Task: estimate the rev-vdW-DF2 result for a two-dimensional crystal of α-molybdenum trioxide (1L nanosheet).
Answer: calculated minimum direct energy gap 2.538 eV
As measured, MoO3 (orthorhombic alpha-MoO3, Pnma) has a smallest direct gap of 3.2 eV (nanostructure, diffuse reflectance spectroscopy).

Task: estimate the PBEsol result for TiVSi4 in F222.
Answer: electronic DOS in a window of about ±0.2 eV centered on the Fermi energy 0.337 states/eV per atom

Q: What does LDA give for the (010) surface of CaZrGa2Pb2 in Amm2 (8.7 Å film)?
A: The WF is 3.66 eV.

Q: What does PBE give for neutral interstitial As in zinc-blende indium arsenide (periodic cell with 32 atoms)?
A: The displacement d_max of the most displaced host atom is 1.363 angstrom.

Task: estimate the PBE result for substitutional Al on the Ge site (site 2 of 3) in ordered Ge₁.₅Si₁.₅N₄ in Pm (on 1 of 6 sublattice sites).
Answer: calculated largest E_g near the Fermi energy 3.073 eV and calculated ε(lowest unoccupied) − ε(highest occupied) 0.000 eV

Task: estimate the PBEsol result for Si2CGe in R3m.
Answer: ΔE_f 0.39 eV/atom

Q: What does PBE give for Pt₃Co₂Rh (101) in P4/mmm (7.9 Å thin film)?
A: The mean distance to the closest neighbouring atom is 2.558 angstrom, the z_max − z_min of the slab's atomic positions is 6.726 angstrom and the shortest interatomic distance d_min is 2.393 angstrom.

Q: What does PBE give for substitutional Fe on the Pb site in PbSi₃Ge₄ in Amm2 (on 1 of 4 sublattice sites) (remark: doubtful: the moment doesn't fit the electron count, so bands are partly filled on this k-mesh)?
A: The M_tot per cell is 2.963 μB and the largest on-site spin moment is 2.406 μB.

Task: estimate the PBE+D3(BJ) result for Al₃InSb₂Bi₂ in Fmm2.
Answer: ΔE_f 0.09 eV/atom

Q: What does PET-OMAD-S (machine-learned potential) give for a two-dimensional crystal of bismuth bromide in C2/m (1L nanosheet) (remark: doubtful: it includes the strain energy of another functional's geometry)?
A: The ΔE_f is -0.87 eV/atom.

Q: What does LDA give for a two-dimensional crystal of Sn₃S₂Se₄ in Cm (1L nanosheet) (remark: doubtful)?
A: The IP is 6.09 eV.

Q: What does PBEsol give for copper chromium diselenide (11-20) in R3m (3.7 Å thin film)?
A: The mean distance to the closest neighbouring atom is 2.350 angstrom, the z_max − z_min of the slab's atomic positions is 2.402 angstrom and the shortest interatomic distance d_min is 2.339 angstrom.

Task: estimate the PBE+D3(BJ) result for a neutral vacancy on the As sublattice (next to 2 Al and 2 Ga) in AlGa₃As₂Sb₂ in Pmm2 (32 atoms per supercell, pure elements as reference) (remark: doubtful: it includes the strain energy of another functional's geometry).
Answer: defect formation enthalpy ΔH_f 3.25 eV

Task: estimate the r²SCAN result for GaAl₂P₂As (11-20) in P3m1 (3.9 Å thin film).
Answer: electron affinity χ 3.65 eV

Task: estimate the AM05 result for the (100) surface of Mg5SSe3Te in Imm2 (6.4 Å film).
Answer: electron affinity χ 3.03 eV

Q: What does r²SCAN give for ordered Mg₀.₅Zn₀.₅O (10-10) in R-3m (4.3 Å thin film)?
A: The electron affinity χ is 2.92 eV.

Task: estimate the PBEsol result for substitutional Mn on the Ir site in Co₃Ir in P-6m2 (25% Mn-doped) (remark: doubtful).
Answer: largest on-site spin moment 2.295 μB

Task: estimate the LDA result for AuPTeI in Pmc21 (remark: doubtful: it includes the strain energy of another functional's geometry).
Answer: mixing enthalpy with respect to Pmma AuTe₂I and Pmma AuP₂I 29.83 meV atom⁻¹

Task: estimate the PBE result for iridium oxide in P4₂/mnm (remark: doubtful).
Answer: average volume per atom 11.0 Å3/atom
In experiments on it, the volume is 10.68 Å³/atom (diffraction).

Q: What does PBE+D3 give for β-tin nitride (0001) in P6₃/m (3.5 Å thin film)?
A: The IP is 6.05 eV.
Measurements on Sn3N4 (Fd-3m) find an ionisation energy of 5.9 eV (film).

Task: estimate the WC result for B2 ScAg (110) in Pm-3m (12.0 Å thin film).
Answer: electronic DOS in a window of about ±0.2 eV centered on the Fermi energy 0.932 states/eV per atom

Task: estimate the PBE+D3(BJ) result for WPBr in R3m.
Answer: G_H 50.52 GPa, polycrystalline Young's modulus (Hill) 121.6 GPa, elastic constant C11 197.4 GPa, elastic constant C12 40.72 GPa, elastic constant C13 30.10 GPa and elastic constant C33 79.07 GPa

Q: What does AM05 give for SnCs₂ClI₅ in I4mm (remark: doubtful)?
A: The direction-averaged hole mass m_h (harmonic mean) is 0.939 mₑ.

Task: estimate the PBEsol result for Nb₂CN (11-20) in R-3m (9.4 Å thin film).
Answer: WF 3.82 eV

Task: estimate the PBEsol result for substitutional I on the Br site in Bi₂YO₄Br in P4/mmm (on 1 of 4 sublattice sites).
Answer: ΔE_sub 0.51 eV

Task: estimate the PBE+D3(BJ) result for tungsten disulfide in Cm (remark: doubtful).
Answer: orientationally averaged electronic relative permittivity ε_r,∞ 11.79 and mean long-wavelength refractive index 3.434
In experiments on WS2 (3R, R3m), the electronic permittivity is 6.8 (along c, from reflectance at 0.83 um, at liquid-nitrogen temperature). In experiments on WS2 (P63/mmc), the refractive index is 3.75 (at 1550 nm, in the basal plane, spectroscopic ellipsometry).

Task: estimate the r²SCAN result for a neutral interstitial H atom in calcium iodide in Pnnm (periodic cell with 24 atoms) (remark: doubtful).
Answer: largest on-site spin moment 0.493 μB

Task: estimate the PBEsol result for the (11-20) surface of trigonal BaSi2 in P-3m1 (10.2 Å film) (remark: doubtful: it includes the strain energy of another functional's geometry).
Answer: surface energy σ 0.64 J m-2

Task: estimate the PBEsol result for substitutional Hf on the Ac site in InAc₃ in P6₃/mmc (on 1 of 18 sublattice sites).
Answer: ΔE_sub 1.28 eV

Task: estimate the rSCAN result for zinc-blende gallium phosphide (110) in F-43m (5.8 Å thin film).
Answer: electron affinity χ 5.09 eV
Experiment gives it an electron affinity of 3.45 eV (single crystal, (110) face, cleaved surface, approximate preliminary value, photoemission).

Q: What does r2SCAN+D3(BJ) give for TiZrSr₂O₆ (100) in I4/m (8.4 Å thin film)?
A: The IP is 6.31 eV.

Q: What does MACE-MPA-0+D3(BJ) (machine-learned potential) give for ordered In₀.₅Ga₀.₅N (11-20) in R-3m (6.3 Å thin film)?
A: The surface energy σ is 1.69 J m-2.